SnZnSe₂ (R3m), pressure: 4 GPa by r2SCAN+D3(BJ) -> computed E_g (direct) 0.738 eV
TiPdCuIn (F4̄3m) by DFT-PBEsol -> average DOS within approximately ±0.2 eV of the Fermi level 0.506 states/eV per atom, average band velocity magnitude at E_F 3.337 10⁵ m/s, Hill-averaged shear modulus G_H 36.31 GPa, Young's modulus (Voigt–Reuss–Hill average) 100.8 GPa, elastic constant C11 162.6 GPa, elastic constant C12 143.8 GPa
GaAlN2 (P4/nmm), at 4 GPa by DFT-r2SCAN -> V/N 9 Å^3/atom
TiRuIrPt (Pmmm) by DFT-r2SCAN -> electron-phonon coupling strength λ 0.531, electron mean free path λ (300 K) 5.849 nm
Ti3Al5 (P4/mmm), on the lattice of Ti3Pd5 by DFT-r2SCAN -> average DOS within approximately ±0.2 eV of the Fermi level 1.061 states/eV per atom
CuHf₂Bi₃ (P4̄m2) by vdW-DF-cx -> E_f -0.1 eV per atom
CaVZnF₆ (P312) by DFT-HSE06 -> crystallographic density D_x 3.709 g/cm^3, average nearest-neighbor distance ⟨d_NN⟩ 2.076 Å, a-axis lattice constant 5.350 Å, c-axis lattice parameter 4.883 Å, average distance from the Ca site to its 6 nearest neighbors 2.294 Å
MoVS₂Se₂ (P3m1), pressure: 2 GPa by HSE12s -> computed E_gap 0.0 eV
CdGa₄P₄Se (R3m), +1% [0001] uniaxial strain by DFT-HSE06 -> computed E_g (direct) 2.075 eV
ordered HgS₀.₂₅Se₀.₂₅Te₀.₅ (P3m1) by DFT (LDA) (remark: without LO-TO splitting) -> top zone-centre optical mode 253 cm^-1
Hf₄RhGa (P4/mmm) by DFT-r2SCAN -> phonon-induced electrical resistivity parallel to the basal plane at 300 K 19.55 uOhm cm, e-ph resistivity at 300 K (I ∥ c) 49.09 uOhm cm, electron-phonon coupling strength λ 0.387, electron mean free path λ (300 K) 6.086 nm
WMoPt2 (Pmmm) by DFT-r2SCAN -> a-axis lattice constant 2.715 Å, lattice parameter b 4.139 Å, c-axis lattice parameter 5.433 Å, crystallographic density D_x 18.22 g/cm^3, average nearest-neighbor distance ⟨d_NN⟩ 2.714 Å
SrCa₂O₃ (P3̄m1) by DFT (LDA) -> harmonic mean of the directional hole effective masses 0.821 mₑ
Na₃AgO₂ (Ibam) by MACE-MPA-0 (machine-learned potential) -> E_f -1.1 eV per atom
Mg₂Ru₂P (P4/mbm) by DFT-HSE06 -> V/N 15 Å^3/atom
BeInAlSe₄ (I4̄) by WC -> computed E_g (direct) 1.565 eV
AuAg4 (I4/m), at 2.5 GPa by DFT-r2SCAN (remark: without LO-TO splitting) -> top zone-centre optical mode 155 cm^-1
Mn6InGaC2 (Fm-3m), -1% uniaxial strain along [001] by DFT-r2SCAN (remark: without LO-TO splitting) -> top zone-centre optical mode 655 cm^-1
Hf₂PdAg (Fm3̄m) by DFT-r2SCAN (remark: without LO-TO splitting) -> top zone-centre optical mode 129 cm^-1
ordered BaTeSe₀.₅S₀.₅ (P1), ε_biax = -1.2% in the (001) plane by DFT-PBEsol -> E_strain 1.745 meV/atom, average in-plane stress (tensile positive) -0.660 GPa
fluorite-type PtGa₂ by DFT-r2SCAN -> V/N 17 Å^3/atom; vs observed: volume = 17.21 Å³/atom (diffraction)
KSeO₂F (P2₁/m), ε = +1.6% along [100], all other strain components zero by DFT-r2SCAN -> E_strain 0.694 meV/atom, uniaxial stress σ (positive in tension) 0.737 GPa
V5Mg (Cmmm) by DFT-r2SCAN -> crystallographic density D_x 5.418 g/cm^3, average nearest-neighbor distance ⟨d_NN⟩ 2.472 Å, a-axis lattice constant 4.536 Å, lattice parameter b 12.40 Å, c-axis lattice parameter 3.041 Å, average distance from the Mg site to its 14 nearest neighbors 2.878 Å
GdRhH6 (R-3m) by DFT-r2SCAN -> harmonic mean of the directional hole effective masses 0.245 mₑ, Hill-averaged shear modulus G_H 48.75 GPa, Young's modulus (Voigt–Reuss–Hill average) 121.5 GPa, elastic constant C11 163.8 GPa, elastic constant C12 43.38 GPa, elastic constant C13 44.44 GPa
Ti₂NbCu₃ (P6̄m2) by DFT-PBEsol -> V/N 14 Å^3/atom
CsCaCl₃ (P4/mbm) by PBEsol+D3(BJ) -> E_f -2.7 eV per atom
SrZrAu₂ (P4/mmm), in the SrZrPd₂ lattice by DFT-HSE06 (remark: without LO-TO splitting) -> top zone-centre optical mode 166 cm^-1
ordered In₀.₅Ga₀.₅As₀.₅P₀.₅ (I2₁2₁2₁) by DFT-r2SCAN -> wavenumber of the lowest-lying optical phonon at the Brillouin zone centre (negative if imaginary) 72.17 cm^-1, orientation-averaged phonon thermal conductivity at 300 K 21.46 W/(m K), mean phonon thermal conductivity κ_ph at 300 K, excluding phonon-isotope scattering 21.59 W/(m K)
phi-AgIn₂ (I4/mcm), ε_biax = -1% in the (001) plane by DFT-PBEsol -> average DOS within approximately ±0.2 eV of the Fermi level 0.378 states/eV per atom, average in-plane stress (tensile positive) -1.202 GPa
RbTlIn₂Cl₄ (P2/m), ε_biax = +1.2% in the (010) plane by DFT (LDA) -> V/N 31 Å^3/atom
NbW₃CN₃ (Amm2) by PBEsol+DMFT -> maximum dynamically screened moment of a d shell in the paramagnetic state 0.000 μ_B, largest instantaneous d-electron local moment 1.599 μ_B, effective mass enhancement 1.010
ilmenite-type ZnSiO₃ by LAK -> computed E_g (direct) 4.935 eV